formula, symmetry, system, measured, functional, remark, volume [Å³/atom]
Cu₂HgPbS₄, I-42m, -, -, PET-OMat-S (machine-learned potential), -, 23
PoSe2, C2/m, -, -, rVV10, doubtful: it relaxed to a cell whose proportions differ from the given one's by over 8%, 30
InRh₃, Pm-3m, -, -, r²SCAN, -, 15
Fe2CoGe, P4/mmm, -0.5% biaxial strain in the (100) plane, -, HISS, -, 13
CuGaHg₂Te₄, Cm, -, -, PBEsol, -, 30
MgCdZnSe3, Imm2, -, -, PET-MAD-S 1.6 (machine-learned potential), -, 26
Ge₂HfNbTa₂, Cmcm, -, -, r²SCAN, -, 18
GaNbO4, F-43m, -, GaNbO4 (C2): volume 12.59 Å³/atom (diffraction), WC, -, 25
CaCl4, P-1, -, -, r²SCAN, -, 27
ordered Ga₁.₅Al₀.₅Se₀.₅Te₀.₅S₂, Cm, -, -, PBEsol, -, 23
InPd₅, P2/m, -, -, OFR2, -, 15
Ge₂I₆Mg, C2/m, -, -, r²SCAN+rVV10, -, 35
Al₃Ga₂N₃P₂, R3m, at 7.5 GPa, -, HSE06, -, 13
HMgPRa, P3m1, -1% biaxial strain in the (0001) plane, -, HSE06, -, 22
CInTi₂Y, P4/mmm, -, -, r²SCAN, -, 18
I₃Te, Cm, -, -, HSE06+D3, -, 45
Ta2NbAsP2, Amm2, -, -, TM, -, 16
Ge₂Nb, I4/mmm, -, -, mBEEF, -, 16
La2Ir, P-3m1, -, -, SCAN, -, 35
AlMoNi₂, P4/mmm, -, -, HSE06, -, 12
Al₄LuY₃, Im-3m, -, -, r²SCAN-L, -, 23
AsCu₄, I4/m, -2.4% uniaxial strain along [110], -, r²SCAN+D3(BJ), -, 12
As₂AuGe, C2/m, +1.5% biaxial strain in the (010) plane, -, optB88-vdW, -, 21
GeLiP, P3m1, -, -, MS2, -, 19